First-principles data

With GGA-PBE, we obtain for Mg3H2Cl4 [I4/mmm, no. 139] a theoretical largest energy gap near the Fermi level of 3.800 eV and a theoretical energy of the lowest unoccupied state relative to the highest occupied state of 3.800 eV.

With GFN1-xTB (tight binding), we obtain for N substituting for C (site 6 of 6) in SnSi5C6 [P3m1, no. 156] (5.56% N) a theoretical largest energy gap near the Fermi level of 1.084 eV and a theoretical energy of the lowest unoccupied state relative to the highest occupied state of 0.000 eV.

Calculations on Nb substituting for Ta in potassium tantalate (KTaO3) [Pm-3m, no. 221] (1 in 8) with mBJ yield a theoretical largest energy gap near the Fermi level of 3.145 eV and a theoretical energy of the lowest unoccupied state relative to the highest occupied state of 3.145 eV. In experiments on undoped KTaO3 (perovskite, Pm-3m), the band gap is 3.5 eV.

Calculations on Au substituting for Ag (3-fold site) in Ag2S [Cmcm] (1 in 16) with GGA-PBEsol yield a theoretical largest energy gap near the Fermi level of 0.807 eV and a theoretical energy of the lowest unoccupied state relative to the highest occupied state of 0.807 eV. As measured, undoped Ag2S (P21/c) has a band gap of 1.0 eV (300 K).

Calculations on ordered WS1.5Se0.5 [P3m1, no. 156] with PBE+D3(BJ) yield a theoretical largest energy gap near the Fermi level of 0.818 eV and a theoretical energy of the lowest unoccupied state relative to the highest occupied state of 0.818 eV.

With GGA-PBEsol, we obtain for a neutral missing Bi atom in BiTlSeTe [R3m, no. 160] (28-atom cell) a theoretical largest energy gap near the Fermi level of 0.443 eV and a theoretical energy of the lowest unoccupied state relative to the highest occupied state of 0.000 eV.

Calculations on Br substituting for Te (6-fold site) in GeBi2Te4 [R-3m, no. 166] (1 in 16) with optB88-vdW yield a theoretical largest energy gap near the Fermi level of 0.462 eV and a theoretical energy of the lowest unoccupied state relative to the highest occupied state of 0.000 eV. Experimentally, undoped GeBi2Te4 (R-3m) has a band gap of 0.23 eV.

Calculations on a neutral Se-on-S antisite defect (next to 3 Mg and 1 Zn) in Zn2Mg2S3Se [P3m1, no. 156] (32-atom cell) with HSE06@PBE yield a theoretical largest energy gap near the Fermi level of 3.055 eV and a theoretical energy of the lowest unoccupied state relative to the highest occupied state of 3.055 eV.

Calculations on a neutral O interstitial in SiCO4 [C2221] (24-atom cell) with HSE06@PBE yield a theoretical largest energy gap near the Fermi level of 7.569 eV and a theoretical energy of the lowest unoccupied state relative to the highest occupied state of 7.569 eV.

Calculations on In substituting for Mg in Mg3ZnO4 [Pm-3m] (1 in 12) with r2SCAN+D3(BJ) yield a theoretical largest energy gap near the Fermi level of 2.385 eV and a theoretical energy of the lowest unoccupied state relative to the highest occupied state of 0.000 eV.

Calculations on SnGe2Si3N8 [C2, no. 5] with GGA-PBE yield a theoretical largest energy gap near the Fermi level of 2.358 eV and a theoretical energy of the lowest unoccupied state relative to the highest occupied state of 2.358 eV.

Calculations on layered lithium cobalt oxide [R-3m, no. 166] with r2SCANh yield a theoretical largest energy gap near the Fermi level of 3.345 eV and a theoretical energy of the lowest unoccupied state relative to the highest occupied state of 3.345 eV.

Calculations on ordered In0.75Ga0.25P [R3m, no. 160] with TPSS yield a theoretical largest energy gap near the Fermi level of 0.652 eV and a theoretical energy of the lowest unoccupied state relative to the highest occupied state of 0.652 eV. When In0.75Ga0.25P (P63mc) is measured, the band gap is 1.6 eV (nanostructure, 10 K, photoluminescence assigned to band-to-band emission).

Calculations on In substituting for Mg in magnesium platinum oxide (Mg2Pt3O8) [R-3m, no. 166] (1 in 4) with GGA-PBE yield a theoretical largest energy gap near the Fermi level of 1.676 eV and a theoretical energy of the lowest unoccupied state relative to the highest occupied state of 0.000 eV.

Calculations on strontium hafnium tin oxide (Sr2HfSnO6) [C2/m, no. 12] with GGA-PBEsol yield a theoretical largest energy gap near the Fermi level of 4.092 eV and a theoretical energy of the lowest unoccupied state relative to the highest occupied state of 4.092 eV.

Calculations on tetragonal strontium hafnate [I4/mcm, no. 140] with HSE06 yield a theoretical largest energy gap near the Fermi level of 5.693 eV and a theoretical energy of the lowest unoccupied state relative to the highest occupied state of 5.693 eV. As measured, SrHfO3 (cubic perovskite, Pm-3m) has a band gap of 6.1 eV.